{"compound": "monoclinic ZnAl₂Te₄", "space_group": "Pc, no. 7", "method": "r²SCAN+rVV10", "volume [Å³/atom]": 31}
{"compound": "KCo2S3", "space_group": "Cmcm", "method": "DFT (r2SCAN)", "volume [Å³/atom]": 22}
{"compound": "tetragonal TlSr₂MnO₅", "space_group": "P4/mmm, no. 123", "method": "r²SCAN+U", "volume [Å³/atom]": 14}
{"compound": "cubic MnCoPtGe", "space_group": "F4̄3m, no. 216", "method": "DFT (r2SCAN)", "volume [Å³/atom]": 14}
{"compound": "tetragonal PbO₂", "space_group": "P4₂/nmc, no. 137", "method": "DFT (PBE)", "volume [Å³/atom]": 14, "observed": "PbO2 (P42/mnm): volume 13.87 Å³/atom (diffraction)"}
{"compound": "Ti2MnFeCo4", "space_group": "R-3m", "method": "DFT (r2SCAN)", "volume [Å³/atom]": 12}
{"compound": "monoclinic RbTcF₄", "space_group": "C2/c, no. 15", "method": "r²SCAN+rVV10", "volume [Å³/atom]": 15}
{"compound": "Sb2O3", "space_group": "P-3m1", "method": "DFT (PBE)", "volume [Å³/atom]": 15, "observed": "Sb2O3 (Fd-3m): volume 17.10 Å³/atom (diffraction)"}
{"compound": "monoclinic NaSrN", "space_group": "C2/m, no. 12", "method": "r²SCAN+rVV10", "volume [Å³/atom]": 29}
{"compound": "orthorhombic Fe₂ClF₅", "space_group": "Imm2, no. 44", "method": "r²SCAN+U", "volume [Å³/atom]": 14}
{"compound": "monoclinic LuCuSe₂", "space_group": "P2₁/c, no. 14", "method": "r²SCAN+D4", "volume [Å³/atom]": 20}
{"compound": "SrAcAsTe", "space_group": "P4/nmm", "method": "r²SCAN+rVV10", "volume [Å³/atom]": 35}
{"compound": "triclinic BaZrSe₃", "space_group": "P1̄, no. 2", "method": "r²SCAN+rVV10", "volume [Å³/atom]": 30}
{"compound": "rock-salt ZrN", "space_group": "Fm3̄m, no. 225", "method": "r²SCAN+rVV10", "volume [Å³/atom]": 12, "observed": "volume 11.99 Å³/atom (diffraction)"}
{"compound": "orthorhombic Co₃Be₂P", "space_group": "P2₁2₁2₁, no. 19", "method": "DFT (r2SCAN)", "volume [Å³/atom]": 9}
{"compound": "YAlO3", "space_group": "Pnma", "method": "r²SCANh", "volume [Å³/atom]": 10, "observed": "YAlO3 (P63/mmc): volume 12.34 Å³/atom (diffraction)"}